According to r2SCAN+rVV10, Mg₂InTe₂I₃ [P3m1, trigonal] (remark: or more) has a largest principal effective mass of holes of 50 mₑ.
At the r2SCAN level, LuCuS₂ [Pnma, orthorhombic] shows a largest principal effective mass of holes of 1.81 mₑ, an energy separation between the highest and second-highest valence bands at the VBM k-point of 0.07 eV, a minimum CB to CB+1 separation ΔE_min around the CBM of 0.00 eV and a minimum splitting between the top two valence bands near the VBM of 0.00 eV.
At the r2SCAN+rVV10 level, As₄S [Pmma, orthorhombic] shows a largest principal effective mass of holes of 1.54 mₑ, an energy separation between the highest and second-highest valence bands at the VBM k-point of 0.14 eV, a minimum CB to CB+1 separation ΔE_min around the CBM of 0.42 eV, a minimum splitting between the top two valence bands near the VBM of 0.04 eV and a mean valence-band hole mass parallel to the layers of 0.65 mₑ.
At the r2SCAN+rVV10 level, InGaS₃ [R3m, rhombohedral] shows a largest principal effective mass of holes of 18.73 mₑ, an energy separation between the highest and second-highest valence bands at the VBM k-point of 0.21 eV, a minimum CB to CB+1 separation ΔE_min around the CBM of 2.11 eV, a minimum splitting between the top two valence bands near the VBM of 0.00 eV, an abs(E_c↑ − E_c↓) of 0.00 eV and a splitting between the spin-up and spin-down valence band maxima of 0.00 eV.
According to r2SCAN+rVV10, Bi₃O₂S₂Cl [P4/nmm, tetragonal] has a largest principal effective mass of holes of 11.79 mₑ, an energy separation between the highest and second-highest valence bands at the VBM k-point of 0.12 eV, a minimum CB to CB+1 separation ΔE_min around the CBM of 0.00 eV, a minimum splitting between the top two valence bands near the VBM of 0.00 eV and a mean valence-band hole mass parallel to the layers of 0.13 mₑ.
Experimentally, SnSe (Pnma) has a hole mass of 0.15 m_e (orthorhombic, density-of-states). At the r2SCAN level, α-tin selenide shows a largest principal effective mass of holes of 0.70 mₑ, an energy separation between the highest and second-highest valence bands at the VBM k-point of 0.38 eV, a minimum CB to CB+1 separation ΔE_min around the CBM of 0.56 eV, a minimum splitting between the top two valence bands near the VBM of 0.03 eV, a m_h* (lightest in-plane direction, r2SCAN) of 0.17 mₑ and a r2SCAN in-plane hole effective mass anisotropy ratio (max/min) of 1.1.
At the r2SCAN level, hexagonal lithium peroxide [P6₃/mmc, hexagonal] shows a largest principal effective mass of holes of 4.35 mₑ, an energy separation between the highest and second-highest valence bands at the VBM k-point of 0.18 eV, a minimum CB to CB+1 separation ΔE_min around the CBM of 2.23 eV, a minimum splitting between the top two valence bands near the VBM of 0.00 eV, an abs(E_c↑ − E_c↓) of 0.00 eV and a splitting between the spin-up and spin-down valence band maxima of 0.00 eV.
According to r2SCAN, magnesium indium selenide [R3̄m, rhombohedral] (remark: or more) has a largest principal effective mass of holes of 50 mₑ.
According to r2SCAN+rVV10, InGaHfS₅ [P3̄m1, trigonal] (remark: or more) has a largest principal effective mass of holes of 50 mₑ.
According to r2SCAN+rVV10, BiCr3Se6 [C2/m] has a largest principal effective mass of holes of 1.85 mₑ, an energy separation between the highest and second-highest valence bands at the VBM k-point of 0.60 eV, a minimum CB to CB+1 separation ΔE_min around the CBM of 0.30 eV and a minimum splitting between the top two valence bands near the VBM of 0.06 eV.
At the r2SCAN+rVV10 level, Ga₂GeTe [I4̄2d, tetragonal] shows a largest principal effective mass of holes of 0.36 mₑ, an energy separation between the highest and second-highest valence bands at the VBM k-point of 0.00 eV, a minimum CB to CB+1 separation ΔE_min around the CBM of 0.42 eV, a minimum splitting between the top two valence bands near the VBM of 0.00 eV and a mean effective mass m* of the heavier charge carrier of 0.31 mₑ.
According to r2SCAN+rVV10, CsMgP [P4/nmm] has a largest principal effective mass of holes of 11.03 mₑ, an energy separation between the highest and second-highest valence bands at the VBM k-point of 0.00 eV, a minimum CB to CB+1 separation ΔE_min around the CBM of 0.62 eV, a minimum splitting between the top two valence bands near the VBM of 0.00 eV, an abs(E_c↑ − E_c↓) of 0.00 eV and a splitting between the spin-up and spin-down valence band maxima of 0.00 eV.
At the r2SCAN+rVV10 level, beta-bismuth monoiodide shows a largest principal effective mass of holes of 10.45 mₑ, an energy separation between the highest and second-highest valence bands at the VBM k-point of 0.50 eV, a minimum CB to CB+1 separation ΔE_min around the CBM of 0.33 eV, a minimum splitting between the top two valence bands near the VBM of 0.31 eV and a mean effective mass m* of the heavier charge carrier of 0.78 mₑ.
According to r2SCAN, NaCdSb [Pnma, orthorhombic] has a largest principal effective mass of holes of 0.76 mₑ, a valence-band DOS effective mass of 0.90 mₑ, an energy separation between the highest and second-highest valence bands at the VBM k-point of 0.03 eV, a minimum splitting between the top two valence bands near the VBM of 0.01 eV, an electron vs. hole anisotropy contrast of 22.3 and a mean effective mass m* of the heavier charge carrier of 0.52 mₑ.
According to r2SCAN, BiIrBr6 [R3] has a largest principal effective mass of holes of 6.27 mₑ, a valence-band DOS effective mass of 14.80 mₑ, an energy separation between the highest and second-highest valence bands at the VBM k-point of 0.33 eV, a minimum splitting between the top two valence bands near the VBM of 0.17 eV and a mean valence-band hole mass parallel to the layers of 5.44 mₑ.
According to r2SCAN+rVV10, 2H-lead iodide has a largest principal effective mass of holes of 1.21 mₑ, an energy separation between the highest and second-highest valence bands at the VBM k-point of 0.80 eV, a minimum CB to CB+1 separation ΔE_min around the CBM of 0.80 eV, a minimum splitting between the top two valence bands near the VBM of 0.68 eV and a limited density-of-states mass m_de for electrons of 0.45 mₑ.
At the r2SCAN+rVV10 level, Zn₇Se₅Br₄ [I4̄m2, tetragonal] (remark: or more) shows a largest principal effective mass of holes of 50 mₑ.
According to r2SCAN+rVV10, KCu₂TaSe₄ [Ama2, orthorhombic] has a largest principal effective mass of holes of 2.62 mₑ, an energy separation between the highest and second-highest valence bands at the VBM k-point of 0.68 eV, a minimum CB to CB+1 separation ΔE_min around the CBM of 0.00 eV and a minimum splitting between the top two valence bands near the VBM of 0.01 eV.
According to a calculation of effective masses (r2SCAN on HSE06's structure, without spin-orbit coupling), SrBi₂O₄ [I4/mmm, tetragonal] (remark: or more) has a largest principal effective mass of holes of 50 mₑ.
According to r2SCAN, BeSnN₂ [Pna2₁, orthorhombic] has a largest principal effective mass of holes of 2.05 mₑ, an energy separation between the highest and second-highest valence bands at the VBM k-point of 0.12 eV, a minimum CB to CB+1 separation ΔE_min around the CBM of 1.86 eV and a minimum splitting between the top two valence bands near the VBM of 0.04 eV.
At the r2SCAN+rVV10 level, AlCrTe₂ [I4̄2d, tetragonal] shows a largest principal effective mass of holes of 4.23 mₑ, an energy separation between the highest and second-highest valence bands at the VBM k-point of 0.31 eV, a minimum CB to CB+1 separation ΔE_min around the CBM of 0.22 eV and a minimum splitting between the top two valence bands near the VBM of 0.00 eV.
Measurements on ZnSnAs2 (I-42d) find a hole mass of 0.43 m_e (single crystal, 296 K, Seebeck and Hall data). According to r2SCAN+rVV10, chalcopyrite zinc tin arsenide has a largest principal effective mass of holes of 0.37 mₑ, an energy separation between the highest and second-highest valence bands at the VBM k-point of 0.00 eV, a minimum CB to CB+1 separation ΔE_min around the CBM of 0.95 eV, a minimum splitting between the top two valence bands near the VBM of 0.00 eV and a mean effective mass m* of the heavier charge carrier of 0.36 mₑ.
According to r2SCAN, high-pressure orthorhombic iron tetraphosphide has a largest principal effective mass of holes of 1.226 mₑ, an energy separation between the highest and second-highest valence bands at the VBM k-point of 0.61 eV and a complexity factor N_v*K* for electrons of 2.4.
According to r2SCAN, SrMgSnS₄ [I4̄, tetragonal] has a largest principal effective mass of holes of 2.22 mₑ, an energy separation between the highest and second-highest valence bands at the VBM k-point of 0.36 eV, a minimum vertical separation between the two lowest conduction bands near the CBM of 1.26 eV, a minimum splitting between the top two valence bands near the VBM of 0.28 eV, an abs(E_c↑ − E_c↓) of 0.00 eV and a splitting between the spin-up and spin-down valence band maxima of 0.00 eV.
At the r2SCAN+rVV10 level, In₃AsTe₂Br₂ [P3m1, trigonal] shows a largest principal effective mass of holes of 14.57 mₑ, an energy separation between the highest and second-highest valence bands at the VBM k-point of 0.00 eV, a minimum CB to CB+1 separation ΔE_min around the CBM of 0.63 eV, a minimum splitting between the top two valence bands near the VBM of 0.00 eV and an electron effective mass averaged in the layer plane of 0.10 mₑ.
At the r2SCAN level, Al2CO [Pmc21] (remark: or more) shows a largest principal effective mass of holes of 50 mₑ.
At the r2SCAN+rVV10 level, Tl₃Bi₂I₉ [P3̄m1, trigonal] shows a largest principal effective mass of holes of 1.66 mₑ, an energy separation between the highest and second-highest valence bands at the VBM k-point of 0.13 eV, a minimum CB to CB+1 separation ΔE_min around the CBM of 0.63 eV and a minimum splitting between the top two valence bands near the VBM of 0.00 eV.
According to r2SCAN+rVV10, Cd2SeCl2 [P-3m1] (remark: or more) has a largest principal effective mass of holes of 50 mₑ.
At the r2SCAN+rVV10 level, PbSb2S4 [R-3m] shows a largest principal effective mass of holes of 0.76 mₑ, an energy separation between the highest and second-highest valence bands at the VBM k-point of 1.02 eV, a minimum CB to CB+1 separation ΔE_min around the CBM of 0.72 eV, a minimum splitting between the top two valence bands near the VBM of 0.43 eV and a mean effective mass m* of the heavier charge carrier of 0.75 mₑ.
According to r2SCAN, CaNb₂O₄ [Pbcm, orthorhombic] has a largest principal effective mass of holes of 1.29 mₑ, an energy separation between the highest and second-highest valence bands at the VBM k-point of 0.46 eV, a minimum CB to CB+1 separation ΔE_min around the CBM of 0.19 eV, a minimum splitting between the top two valence bands near the VBM of 0.23 eV, an abs(E_c↑ − E_c↓) of 0.00 eV and a splitting between the spin-up and spin-down valence band maxima of 0.00 eV.
At the r2SCAN level, Na₂Pb₂O₃ [I2₁3, cubic] shows a largest principal effective mass of holes of 0.23 mₑ, an energy separation between the highest and second-highest valence bands at the VBM k-point of 2.10 eV, a minimum CB to CB+1 separation ΔE_min around the CBM of 0.59 eV, a minimum splitting between the top two valence bands near the VBM of 1.91 eV and a mean effective mass m* of the heavier charge carrier of 0.39 mₑ.
According to r2SCAN, CaMn₂As₂ [P3̄m1, trigonal] has a largest principal effective mass of holes of 1.41 mₑ, an energy separation between the highest and second-highest valence bands at the VBM k-point of 0.00 eV, a minimum CB to CB+1 separation ΔE_min around the CBM of 0.83 eV and a minimum splitting between the top two valence bands near the VBM of 0.00 eV.